Calculated properties

r2SCAN+D3(BJ) run on C₂H₆Zn (space group #14) finished: volume = 9.3 Å^3/atom [experiment: volume = 10.61 Å³/atom (150 K, diffraction)]
HSE06 run on Ru₆Co₄CuNi (space group #156) finished: N(E) within ~0.4 eV of E_F = 0.458 states/eV per atom, spin polarisation near the Fermi level = -4.44 %, largest local spin magnetic moment μ_spin = 2.240 μB
LDA run on ordered MoReS₀.₅Se₃.₅ (space group #8) (remark: doubtful: it includes the strain energy of another functional's geometry) finished: formation energy from the elements = -0.51 eV/atom
LDA run on Rh₃Co (space group #194) finished: magnetic moment = 0.72 μ_B/atom
Stillinger-Weber (force field) run on ordered CdS₀.₆Te₀.₄ (space group #44) (remark: without LO-TO splitting) finished: highest phonon wavenumber at q = 0 (without LO–TO splitting) = 365 cm^-1
HSE06 run on Bi2AlS4I (space group C2/m) finished: photon energy at which the absorption coefficient reaches 10 μm⁻¹ = 2.994 eV, reflectance R at λ = 589 nm = 28.16 %, RI at 589 nm = 3.261, extinction coefficient at 589 nm = 0.018, RI at 193 nm = 1.294, extinction coefficient at 193 nm = 1.715
OFR2 run on FeHf₂Si₂ (space group #127) finished: N(E) within ~0.2 eV of E_F = 0.617 states/eV per atom
PBEsol+DMFT run on AgCrRh₂ (space group #123) finished: largest long-lived d-shell local moment in the paramagnetic state = 0.779 μB, largest unscreened (instantaneous) d-shell local moment = 2.226 μB, quasiparticle mass enhancement = 1.448